crystal; space group; case; experimental value; method; remark; result
cubic MgCuBe4; F-43m, no. 216; -; -; SevenNet-0 (machine-learned potential); -; volume per atom 10 Å3/atom
monoclinic NiCoFe2B4; Pm, no. 6; m/n superlattice, m = 2, n = 2; -; DFT (LDA); -; magnetic moment per atom 0.2 μB/atom
rhombohedral NiCoSi2Ge2; R-3m, no. 166; m/n superlattice, m = 4, n = 4; -; DFT-r2SCAN; -; near-Fermi-level density of states (DOS, window half-width ≈ 0.4 eV) 0.232 states/eV per atom
Mn6ZnHgCN; P4/mmm; 2 + 2 superlattice; -; DFT-PBE; doubtful; largest atomic spin magnetic moment 3.013 μ_B
ZrS2; -; 2D sheet; -; DFT-HSE06; -; computed E_gap 1.9 eV
tetragonal Ni2PtPdFe4; P4/mmm, no. 123; m/n superlattice, m = 2, n = 2; -; DFT-PBEsol; -; magnetic moment per atom 1.6 μB/atom
V6NiSi; Pm-3; 1 + 1 superlattice; -; DFT-PBEsol; -; largest atomic spin magnetic moment 0.137 μ_B
hexagonal MoWS4; P-6m2, no. 187; -; MoWS4 (alloy, P63/mmc): band gap = 1.4 eV (photoluminescence at ambient conditions); HSE06@PBE; -; computed E_gap 1.3 eV
Heusler InMnNi2; -; -; saturation moment per atom = 1.028 μB (5 K, SQUID magnetometry); LAK; -; magnetic moment per atom 1.3 μB/atom
MnFeCoNi; Pmmm; 2 + 2 superlattice; -; DFT-PBE; -; formation enthalpy 0.1 eV/atom
Y2Te2Se; -; sheet; -; revPBE+D3(BJ)-ATM; -; VBM depth below vacuum 5.6 eV
TaInSeS; Pmm2; 1 + 1 superlattice; -; MACE-MPA-0 (machine-learned potential); -; bulk modulus B0 47 GPa
Ag; Fm-3m; -; density = 10.49 g/cm³ (at STP), a = 4.086 Å (fcc, 298 K); DFT-PBEsol; -; "ρ 10.78 g cm⁻³; mean distance to the closest neighbouring atom 2.865 angstrom; lattice constant a 4.051 angstrom; average distance from Ag to its 12 nearest neighbors 2.865 angstrom"
Zn6SSe5; Cm; -; -; DFT-r2SCAN; -; volume per atom 22 Å3/atom
NiClBr; -; 2D sheet, bilayer, 180° twist, Cl on top of Cl; -; DFT (LDA); -; magnetic moment per atom 0.7 μB/atom
Bi2Se3; -; sheet; -; DFT-HSE06; -; VBM depth below vacuum 6.4 eV